According to r2SCAN+D3(BJ), AlB₅N₄P₂ (Amm2, orthorhombic) has an a of 5.900 Å, a lattice constant b of 2.781 Å, a lattice constant c of 17.37 Å, a density of 2.320 g/cm^3 and a nearest-neighbor distance averaged over all atoms of 1.560 Å.
According to MACE-MPA-0 (machine-learned potential), CuAlO₂ (R-3m, rhombohedral) has a ΔEf of -1.90 eV per atom.
At the GGA-PBE level, orthorhombic BaTiO₃ ((001) plane strained biaxially by -2.4%) shows a cell volume per atom of 13.0 A^3/atom. Experiment gives unstrained BaTiO3 (Amm2) a volume of 12.85 Å³/atom (diffraction).
At the r2SCAN+D3(BJ) level, GdN (Fm-3m) (-1% biaxial strain in the (110) plane) shows a largest local spin magnetic moment μ_spin of 6.790 μB. As measured, GdN (Fm-3m) has an ordered moment of 7 μB (film, 79.4 nm, for Gd, SQUID saturation magnetisation).
According to MACE-MPA-0 (machine-learned potential), InGaAl2O6 (R3) has a VRH shear modulus G of 94.83 GPa, an E_VRH of 244.9 GPa, a C11 of 356.9 GPa, a C12 of 149.6 GPa, a C13 of 108.5 GPa and a C33 of 319.1 GPa.
At the PW91 level, InGaP2 (P3m1) shows a calculated electronic band gap of 0.40 eV. Experiment gives InGaP2 (phase not stated) a band gap of 1.8 eV.
According to PBE+D3(BJ), W₂V₂Se₇Te (P3m1, trigonal) has a density of 7.939 g/cm^3, a nearest-neighbor distance averaged over all atoms of 2.525 Å, an a of 3.315 Å, a lattice constant c of 25.27 Å and an avg. NN distance at the V site (6 neighbors) of 2.485 Å.
At the GGA-PBE level, IrCoAl2 (P4/mmm) shows a total magnetic moment per atom of 0.07 μB/atom.
According to GFN1-xTB (tight binding), GeSi₃ (R3m, rhombohedral) has a calculated minimum direct band gap of 0.968 eV.
According to MACE-MPA-0 (machine-learned potential), RuCo₃Si₈ (C2/m, monoclinic) has a cell volume per atom of 13.5 A^3/atom.
At the SCAN level, chalcopyrite CdGeP₂ (I-42d, tetragonal) shows a calculated minimum direct band gap of 1.148 eV. When it is measured, the band gap is 1.72 eV (chalcopyrite, 300 K, direct, undoped).
According to PET-OMat-S (machine-learned potential), HfPb (Pm-3m, cubic) (remark: without LO-TO splitting) has an ω_max(Γ) of 105 1/cm.